{"formula": "I1 K1", "sg": "Pm-3m, no. 221", "case": "+2.4% biaxial strain in the (110) plane, other dimensions held", "experimental value": "unstrained I1 K1 (Fm-3m): band gap 6.3 eV", "xc": "HSE06@PBE", "calculated minimum direct band gap [eV]": 4.532}
{"formula": "Co", "sg": "Fm-3m, no. 225", "experimental value": "Young's modulus 199.7 GPa (β (fcc), 298 K), C11 225 GPa (298 K), C12 160 GPa (298 K), C44 92 GPa (298 K), Poisson's ratio 0.337 (β (fcc), 298 K); Co (ε, hexagonal, P63/mmc): shear modulus 76 GPa", "xc": "CHGNet 0.3.0 (machine-learned potential)", "shear modulus (VRH average) [GPa]": 45.80, "Hill Young's modulus E_H [GPa]": 122.0, "c11 [GPa]": 146.2, "c12 [GPa]": 108.3, "c44 [GPa]": 81.54, "VRH Poisson's ratio": 0.332}
{"formula": "Ge3 Si5", "sg": "Cmm2, no. 35", "case": "+0.8% uniaxial strain along [010]", "xc": "Tersoff (force field)", "strain energy per atom [meV atom⁻¹]": 0.635, "axial stress under uniaxial loading (tensile positive) [GPa]": 1.188}
{"formula": "Li1 O2 P1", "sg": "P3m1, no. 156", "xc": "r2SCAN+D3(BJ)", "ΔE_f [eV/atom]": -1.53}
{"formula": "zinc-blende GaAs", "sg": "F-43m", "case": "+1.6% uniaxial strain along [110]", "xc": "DFT-PBE", "lowest zone-centre optic mode frequency (negative when imaginary) [cm-1]": 244.9}
{"formula": "As1 Ga3 O12 P2", "sg": "C2, no. 5", "case": "+0.8% biaxial strain in the (100) plane", "xc": "DFT-r2SCAN", "a [Å]": 8.574, "b-axis lattice constant [Å]": 4.935, "unit-cell edge length c [Å]": 11.29, "density ρ [g/cc]": 3.740, "average distance from each atom to its closest neighbor [Å]": 1.624, "shortest O–neighbor distance in the first coordination shell [Å]": 1.533}
{"formula": "Ge1 Se4 Ti1", "sg": "Cmmm, no. 65", "xc": "LAK", "average volume per atom [Å^3/atom]": 24.2}
{"formula": "K2NaAlF6", "sg": "Fm-3m", "case": "-2% biaxial strain in the (111) plane", "experimental value": "unstrained K2NaAlF6 (Fm-3m): volume 13.36 Å³/atom (diffraction)", "xc": "PET-MAD-S 1.6 (machine-learned potential)", "average volume per atom [Å^3/atom]": 12.9}
{"formula": "RbCdBr3", "sg": "P63/mmc", "xc": "DFT-PBEsol", "average electron effective mass [m₀]": 0.30}
{"formula": "H2 Li1 O2 Rb1", "sg": "Pm, no. 6", "xc": "MACE-MPA-0 (machine-learned potential)", "average volume per atom [Å^3/atom]": 15.0}
{"formula": "Ba1 S2 Sn1", "sg": "P21/c, no. 14", "case": "-1% uniaxial strain along [010]", "xc": "r2SCAN+rVV10", "harmonic mean of the directional hole effective masses [m₀]": 0.501, "strain energy per atom [meV atom⁻¹]": 0.443, "axial stress under uniaxial loading (tensile positive) [GPa]": -0.488}
{"formula": "SnSe2", "case": "sheet", "xc": "DFT-PBEsol", "ionization potential [eV]": 6.07}
{"formula": "Ru4Ir3", "sg": "R-3m", "xc": "DFT-PBE", "density of states within about 0.2 eV of the Fermi energy [states/eV per atom]": 0.924}
{"formula": "hcp Re", "sg": "P63/mmc", "xc": "DFT (LDA)", "remark": "doubtful", "average Fermi velocity [10⁵ m/s]": 5.310}
{"formula": "Pb1 Si2", "sg": "P3m1, no. 156", "xc": "PET-OMat-S (machine-learned potential)", "ΔE_f [eV/atom]": 0.27}
{"formula": "MgCdIn4S8", "sg": "F-43m", "case": "on the lattice of MgCdIn4Se8", "xc": "DFT-r2SCAN", "average distance from each atom to its closest neighbor [Å]": 2.689, "mean S-site bond distance (CN = 4) [Å]": 2.718}
{"formula": "Al2 Lu1 O6 Y1", "sg": "I-42m, no. 121", "case": "at 15 GPa", "xc": "PET-OMat-S (machine-learned potential)", "remark": "without LO-TO splitting", "highest Γ-point phonon frequency [cm-1]": 853}
{"formula": "Br3 Cl3 Cs2 Cu2", "sg": "Cm, no. 8", "xc": "DFT-PBE", "net spin moment [μB/atom]": 0.20}
{"formula": "In3 S1 Se2", "sg": "Cm, no. 8", "xc": "DFT (LDA)", "average electron effective mass [m₀]": 0.07}
{"formula": "Fe3 Mn1 Ni4", "sg": "I4/mmm, no. 139", "case": "+1.5% uniaxial strain along [001]", "xc": "MEAM (force field)", "average volume per atom [Å^3/atom]": 11.6}
{"formula": "Al1 N1", "case": "2D sheet", "xc": "revPBE+D3", "harmonic mean of the directional hole effective masses [m₀]": 1.485}
{"formula": "Pt2 Si3 W1", "sg": "Pmc21, no. 26", "xc": "PET-OMat-S (machine-learned potential)", "average volume per atom [Å^3/atom]": 15.1}
{"formula": "Mo1 Si4 Ti2 W1", "sg": "Pm, no. 6", "xc": "SCAN", "calculated energy gap [eV]": 0.00}
{"formula": "Hf1 O6 Pb2 Ti1", "sg": "Pmm2, no. 25", "case": "-1% uniaxial strain along [010]", "xc": "DFT-PBEsol", "harmonic mean of the directional hole effective masses [m₀]": 0.487, "strain energy per atom [meV atom⁻¹]": 0.942, "axial stress under uniaxial loading (tensile positive) [GPa]": -2.111}
{"formula": "VSnSe4", "sg": "P3m1", "xc": "DFT (LDA)", "density of states within about 0.2 eV of the Fermi energy [states/eV per atom]": 0.452, "DOS spin polarization near E_F [%]": 70.68, "maximum atom-resolved spin moment [μB]": 1.183}
{"formula": "F8 Li2 Mn3", "sg": "R-3m, no. 166", "xc": "DFT (LDA)", "net spin moment [μB/atom]": 1.15}
{"formula": "Al1 Cu2 In1 O4", "sg": "P-3m1, no. 164", "xc": "PBE+U", "average electron effective mass [m₀]": 0.37}
{"formula": "Al3 Bi1 P1 Sb1", "sg": "P3m1, no. 156", "xc": "DFT-PBE", "ΔE_f [eV/atom]": -0.14}
{"formula": "2H-WSe2", "experimental value": "smallest direct gap 1.71 eV (2H, 77 K, A exciton transition energy, exciton binding not added)", "xc": "GW (G0W0@PBE)", "remark": "doubtful", "calculated minimum direct band gap [eV]": 2.241}
{"formula": "Ga3Al2P2Sb3", "sg": "Imm2", "xc": "DFT-PBEsol", "average volume per atom [Å^3/atom]": 25.0}
{"formula": "Au2 Cl6 Cs1 Li1", "sg": "I-4m2, no. 119", "case": "at 4.5 GPa", "xc": "DFT-r2SCAN", "remark": "doubtful", "average distance from each atom to its closest neighbor [Å]": 2.594}
{"formula": "Cr2 F5", "sg": "C2/c, no. 15", "case": "spins ferromagnetic", "experimental value": "Cr2 F5 (C2/c): volume 12.85 Å³/atom (diffraction)", "xc": "DFT-PBE", "average volume per atom [Å^3/atom]": 13.4}